First-principles data

| compound | symmetry | case | functional | remark | result | experiment |
|---|---|---|---|---|---|---|
| trigonal TaNb2CN2 | P3m1, no. 156 | (0001)-plane biaxial strain: +0.5% | DFT (PBEsol) | - | density of states within about 0.2 eV of the Fermi level 0.402 states/eV per atom; energy relative to the unstrained cell 1.162 meV/atom; mean in-plane stress, positive in tension 3.642 GPa | - |
| MgO2 | I41/amd | - | DFT (PBE) | - | density of states within about 0.2 eV of the Fermi level 1.719 states/eV per atom; energy relative to the R-3m structure 829.6 meV/atom | - |
| TiNiCu | I4mm | +2% uniaxial strain along [110] | vdW-DF2 | - | density of states within about 0.2 eV of the Fermi level 0.537 states/eV per atom; mean Fermi velocity 3.302 10⁵ m/s; energy relative to the unstrained cell 3.744 meV/atom; uniaxial stress, positive in tension 4.441 GPa | - |
| Au | Fm-3m | - | DFT-LDA | - | density of states within about 0.2 eV of the Fermi level 0.280 states/eV per atom; mean Fermi velocity 13.43 10⁵ m/s; shear modulus (Hill average) 24.34 GPa; Young's modulus (Hill average) 70.08 GPa; Poisson's ratio (Hill average) 0.440; longitudinal speed of sound in a polycrystal 3.389 km/s | shear modulus = 27 GPa (approximate value), Young's modulus = 80 GPa (fcc, 293 K), Poisson's ratio = 0.425 (fcc, 293 K), longitudinal speed of sound = 3240 m/s (293 K, hard drawn) |
| tetragonal TaW2Nb2 | I4/mmm, no. 139 | - | DFT-LDA | - | density of states within about 0.2 eV of the Fermi level 0.739 states/eV per atom | - |
| monoclinic RuCoNi | C2/m, no. 12 | under uniaxial strain of +3% in the [010] direction, other dimensions fixed | r2SCAN meta-GGA | - | density of states within about 0.2 eV of the Fermi level 1.093 states/eV per atom; spin polarisation near the Fermi level -31.56 %; largest spin moment on one atom 1.997 μB | - |
| hexagonal AuMnP | P-62m, no. 189 | - | DFT (PBE) | - | density of states within about 0.2 eV of the Fermi level 0.764 states/eV per atom; spin polarisation near the Fermi level -31.60 %; largest spin moment on one atom 3.641 μB | - |
| B2NAs | P3m1 | - | DFT (PBEsol) | doubtful | density of states within about 0.2 eV of the Fermi level 0.048 states/eV per atom | - |
| tetragonal Pr2CuS4 | I4/mmm, no. 139 | P = 1 GPa | DFT (PBEsol) | - | density of states within about 0.2 eV of the Fermi level 2.357 states/eV per atom; spin polarisation near the Fermi level 95.40 %; largest spin moment on one atom 1.887 μB | - |
| fcc copper | - | - | DFT (PBE) | - | density of states within about 0.2 eV of the Fermi level 0.304 states/eV per atom; mean Fermi velocity 10.89 10⁵ m/s; shear modulus (Hill average) 50.67 GPa; Young's modulus (Hill average) 135.6 GPa; elastic constant C11 174.4 GPa; elastic constant C12 122.2 GPa | shear modulus = 45 GPa (291 K), Young's modulus = 129.8 GPa (298 K, OFHC grade), C11 = 168.4 GPa (cubic, single crystal, 298 K), C12 = 121 GPa (fcc, single crystal) |
| hcp La | P63/mmc | - | r2SCAN meta-GGA | - | density of states within about 0.2 eV of the Fermi level 1.652 states/eV per atom | - |
| rhombohedral PbSi3CGe3 | R3m, no. 160 | - | SCAN | - | density of states within about 0.2 eV of the Fermi level 0.149 states/eV per atom | - |
| YGa2 | P6/mmm | - | WC | - | density of states within about 0.2 eV of the Fermi level 0.400 states/eV per atom; mean Fermi velocity 6.492 10⁵ m/s | - |
| rock-salt zirconium(III) nitride | - | - | RPBE+SOC | - | density of states within about 0.2 eV of the Fermi level 0.348 states/eV per atom; mean Fermi velocity 9.793 10⁵ m/s; shear modulus (Hill average) 142.8 GPa; Young's modulus (Hill average) 357.1 GPa; elastic constant C11 502.5 GPa; elastic constant C12 106.5 GPa | shear modulus = 157 GPa (cubic rocksalt), Young's modulus = 510 GPa (fcc), C11 = 471 GPa (295 K, neutron scattering), C12 = 88 GPa (295 K, neutron scattering) |
| antiperovskite Sc3BPb | - | - | PW91 | - | density of states within about 0.2 eV of the Fermi level 0.272 states/eV per atom | - |
| cubic perovskite SrNbO3 | Pm-3m | - | r2SCAN meta-GGA | - | density of states within about 0.2 eV of the Fermi level 0.235 states/eV per atom | - |
| orthorhombic TiMoSi4 | Amm2, no. 38 | - | r2SCAN meta-GGA | - | density of states within about 0.2 eV of the Fermi level 0.498 states/eV per atom | - |
| tetragonal Sr2CuCoO6 | P4/mmm, no. 123 | - | LAK | - | density of states within about 0.2 eV of the Fermi level 0.415 states/eV per atom; spin polarisation near the Fermi level -46.07 %; largest spin moment on one atom 2.391 μB | - |
| hexagonal La2Y2Si3 | P-6m2, no. 187 | P = 4.5 GPa | DFT (PBE) | - | density of states within about 0.2 eV of the Fermi level 0.934 states/eV per atom | - |
| InGaPSb | Cm | - | r²SCAN+rVV10 | doubtful | density of states within about 0.2 eV of the Fermi level 0.039 states/eV per atom | - |
| monoclinic Ni3Sn2Sb2 | Cm, no. 8 | (001)-plane biaxial strain: +1.5% | DFT (PBEsol) | - | density of states within about 0.2 eV of the Fermi level 0.430 states/eV per atom; energy relative to the unstrained cell 4.318 meV/atom; mean in-plane stress, positive in tension 2.605 GPa | - |
| trigonal Ru3Cu2 | P-3m1, no. 164 | - | DFT-LDA | - | density of states within about 0.2 eV of the Fermi level 1.590 states/eV per atom; spin polarisation near the Fermi level -0.45 %; largest spin moment on one atom 0.214 μB | - |
| P | Cmce | +1% biaxial strain in the (010) plane | PBE+D3(BJ) | - | density of states within about 0.2 eV of the Fermi level 0.041 states/eV per atom; energy relative to the unstrained cell 1.661 meV/atom; mean in-plane stress, positive in tension 1.586 GPa | - |
| orthorhombic ordered PtGe0.5Si0.5 | Pmn2_1, no. 31 | - | DFT (PBEsol) | - | density of states within about 0.2 eV of the Fermi level 0.245 states/eV per atom | - |